Calculated properties

At the r2SCAN level, LaY3Sc4O12 (space group Pm) shows a formation energy of -3.84 eV/atom.
According to r2SCAN0, PbSiO$_{3}$ (space group P2/c) has a formation energy of -2.40 eV/atom. When PbSiO3 (P2/c) is measured, the formation enthalpy is -1145 kJ/mol (298.15 K, critical evaluation of thermochemical measurements).